Calculations on hexagonal ordered W$_{0.75}$Mo$_{0.25}$S$_{2}$ [P-6m2] with DFT (PBE) yield a computed band gap of 0.84 eV. In the lab, W0.75Mo0.25S2 (alloy, P63/mmc) shows an optical gap of 1.9 eV (1 layer, reflectance contrast at room temperature). With r2SCAN meta-GGA, we obtain for Sn2Zn3O5 [Imm2] a density of 5.502 g/cm³, a mean distance to the nearest neighbour of 1.986 Å, a lattice constant a of 3.255 Å, a lattice constant b of 21.11 Å, a lattice constant c of 4.512 Å and a mean distance from the Sn site to its 4 nearest neighbours of 2.410 Å. Calculations on CsGaS2-mC16 [C2/c] (-2.4% biaxial strain in the (001) plane) with RPBE yield a computed smallest direct gap of 3.123 eV. Calculations on NaBaTiBiO6 [F-43m] (-2% uniaxial strain along [001]) with DFT (PBEsol) yield a computed smallest direct gap of 0.738 eV. With DFT (PBEsol), we obtain for trigonal Sn$_{2}$GePb [P3m1] (-3% axial strain in the [0001] direction) a lattice constant a of 4.536 Å, a lattice constant c of 7.277 Å, a density of 6.623 g/cm³, a mean distance to the nearest neighbour of 2.731 Å, a shortest distance from Pb to its first shell of neighbours of 2.702 Å and a longest distance from Pb to its first shell of neighbours of 2.822 Å. With DFT (PBEsol), we obtain for trigonal ordered CuGa$_{0.5}$Al$_{0.5}$O$_{2}$ [P-3m1] a computed band gap of 1.37 eV. In the lab, CuGa0.5Al0.5O2 (alloy, R-3m) shows a band gap of 2.84 eV (optical absorption). Calculations on rhombohedral ordered CdI$_{1.5}$Cl$_{0.5}$ [R-3m] (under biaxial strain of -0.8% in the (0001) plane) with PBE+D3(BJ) (remark: without LO-TO splitting) yield a highest zone-center phonon of 179 cm⁻¹. With r2SCAN meta-GGA, we obtain for trigonal GeSe$_{2}$ [P-3m1] a density of states at the Fermi level of 0.180 states/eV per atom and a mean Fermi velocity of 2.670 10⁵ m/s. With DFT (PBE), we obtain for CuPt-type In$_{0.5}$Ga$_{0.5}$P (under biaxial strain of -2% in the (0001) plane) an energy relative to the unstrained cell of 9.024 meV/atom and a mean in-plane stress, positive in tension of -3.090 GPa. Calculations on scheelite-type AgReO$_{4}$ (under biaxial strain of +3.6% in the (100) plane) with PET-OMAD-S (machine-learned potential) yield a volume of 14.0 Å³ per atom. Experiment gives unstrained AgReO4 (I41/a) a volume of 14.18 Å³/atom (297 K, diffraction). With r2SCAN meta-GGA, we obtain for monoclinic ordered K$_{0.5}$Na$_{0.5}$HS [Pm] a lowest optical phonon at the zone centre (negative if imaginary) of 58.36 cm⁻¹, a mean electronic relative permittivity of 2.879 and a long-wavelength refractive index (mean over directions) of 1.697. Calculations on Ag2PdH4 [I4/mmm] with DFT (PBEsol) (remark: without LO-TO splitting) yield a highest zone-center phonon of 1657 cm⁻¹.